First-principles data

| Formula | Symmetry | Case | measured | Functional | Remark | Result |
|---|---|---|---|---|---|---|
| Sr2SnH8 | C2/m | +2% isotropic strain within the (001) plane | - | hybrid DFT (HSE06) | - | volume per atom 15 Å³/atom |
| Fe4ZnGaN2 | P-6m2 | - | - | MS0 | - | electronic density of states near the Fermi level (within about 0.2 eV) 0.384 states/eV per atom; electron spin polarization in an energy window around E_F -14.13 %; largest single-site spin moment (m_max) 2.543 μB |
| B2 CoGa | Pm-3m | under an applied pressure of 20 GPa | CoGa (Pm-3m) at ambient pressure: volume = 11.98 Å³/atom (diffraction) | CHGNet 0.3.0 (machine-learned potential) | - | volume per atom 11 Å³/atom |
| zinc aluminate | P-42m | lattice parameters set to CdAl2O4 values | - | MS-PBEl | - | calculated lowest direct bandgap 2.753 eV |
| CaAuSb | P6_3mc | - | - | DFT (r2SCAN) | - | formation energy from the elements -0.9 eV per atom |
| Mg2InN | R-3m | - | - | PET-OMat-S (machine-learned potential) | - | volume per atom 17 Å³/atom |
| 1T-tantalum disulfide | P-3m1 | - | - | OFR2 | doubtful: it includes the strain energy of another functional's geometry | energy relative to the P-6m2 phase 23.03 meV/atom |
| Li2PbPH | Cmcm | - | - | HLE17 | - | calculated energy band gap 0.0 eV |
| In5BP4Sb2 | Cm | - | - | MACE-MPA-0 (machine-learned potential) | - | formation energy from the elements 0.0 eV per atom |
| C14H10Ga2Cl4O4 | P-1 | - | - | r2SCAN+D3(BJ) | - | mass density 1.949 g/cm³; mean nearest-neighbor separation 1.306 angstrom; unit-cell parameter a 7.629 angstrom; cell length b 8.357 angstrom; mean distance between the gallium site and the 2 closest atoms 1.881 angstrom |
| NaLi2AcP2 | P-3m1 | +1.6% uniaxial strain along [0001] | - | hybrid DFT (HSE06) | - | strong optical absorption onset E_onset at 10 μm⁻¹ 2.179 eV; reflectance (589 nm) 31.70 %; refractive index at 589 nm 3.533; extinction coefficient k at 589 nm 0.377; refractive index at 193 nm 2.086; extinction coefficient k at 193 nm 2.501 |
| MgInB4 | P6/mmm | - | - | DFT (r2SCAN) | - | formation energy from the elements 0.2 eV per atom |
| HfNi7 | P-6m2 | - | - | WC | - | net magnetic moment μ 0.1 Bohr magnetons per atom |
| AlB2N2Sb | Imm2 | - | - | hybrid DFT (HSE06) | doubtful: it relaxed to a cell whose proportions differ from the given one's by over 8% | formation energy from the elements -0.4 eV per atom |
| Au2GaSn2 | Cmc21 | -2.4% uniaxial strain along [010] | - | hybrid DFT (HSE06) | - | electronic density of states near the Fermi level (within about 0.2 eV) 0.218 states/eV per atom; strain-induced change in total energy 2.866 meV/atom; axial stress under uniaxial loading (tensile positive) -1.576 GPa |
| InBiSb2S3Te3 | Cm | Cm-ordered, unlike-pair fraction 100% | - | HSE06+D3(BJ) | doubtful | refractive index at 589 nm 4.819 |
| KBiSeTe | R3m | - | - | PET-MAD-S 1.6 (machine-learned potential) | - | bulk elastic modulus 29 GPa |
| Ba6SnO8 | Fm-3m | +3% biaxial strain in the (001) plane | - | hybrid DFT (HSE06) | - | calculated lowest direct bandgap 2.736 eV; mean in-plane normal stress in the tension-positive convention 3.635 GPa |
| indium bismuthide | P-6m2 | uniaxial strain ∥ [0001]: -2% | - | hybrid DFT (HSE06) | doubtful | strain-induced change in total energy 4.146 meV/atom |
| FeWS2Se2 | C2/m | - | - | r2SCAN+rVV10 | - | mean distance between the iron site and the 6 closest atoms 2.454 angstrom |
| C2H7ClN4O4S | P-1 | - | - | MACE-MPA-0+D3(BJ) (machine-learned potential) | - | formation energy from the elements -0.4 eV per atom |
| Rh5Co | P-3m1 | +1% isotropic strain within the (0001) plane | - | DFT (PBEsol) | - | strain-induced change in total energy 4.738 meV/atom; mean in-plane normal stress in the tension-positive convention 5.950 GPa |
| CdYCu4 | F-43m | - | - | DFT (r2SCAN) | - | wavenumber of the lowest-lying optical phonon at the Brillouin zone centre (negative if imaginary) 111.8 cm-1 |
| LaZnAl2Ga | I4mm | - | - | vdW-DF-C09 | - | calculated energy band gap 0.0 eV |
| Ni2PdIn4 | R-3m | - | - | DFT (PBEsol) | - | bulk elastic modulus 98 GPa |
| BaAu4Sn | F-43m | - | - | PET-OMat-S (machine-learned potential) | - | VRH shear modulus G 6.02 GPa; Young's modulus (Voigt–Reuss–Hill average) 17.60 GPa; elastic stiffness coefficient c11 85.28 GPa; elastic stiffness coefficient c12 74.32 GPa; elastic stiffness coefficient c44 6.40 GPa; isotropic Poisson ratio (VRH) 0.462 |
| lithium disulfide | P6_3/mmc | +3% isotropic strain within the (0001) plane | - | DFT (r2SCAN) | - | volume per atom 17 Å³/atom |
| Sr3Mg2P4 | C2/m | (100)-plane biaxial strain: +2%, cell clamped out of plane | - | hybrid DFT (HSE06) | - | calculated energy band gap 0.5 eV |
| ordered Ga0.125Al0.875P0.25As0.75 | Pm | +1% isotropic strain within the (100) plane | - | hybrid DFT (HSE06) | - | volume per atom 22 Å³/atom |
| AuPbBi | P3m1 | - | - | hybrid DFT (HSE06) | - | calculated energy band gap 0.0 eV |
| bismuth | I4/mmm | - | - | MN15-L | - | electronic density of states near the Fermi level (within about 0.2 eV) 0.622 states/eV per atom; ⟨v_F⟩ 14.26 10⁵ m/s |
| Ta5Ag | C2/m | - | - | PET-OMAD-S (machine-learned potential) | - | VRH shear modulus G 48.55 GPa; Young's modulus (Voigt–Reuss–Hill average) 133.8 GPa; isotropic Poisson ratio (VRH) 0.378; polycrystalline longitudinal sound velocity 3.935 km s⁻¹; S-wave velocity of the polycrystalline material 1.744 km s⁻¹; Debye temperature from elastic wave velocities 225.5 K |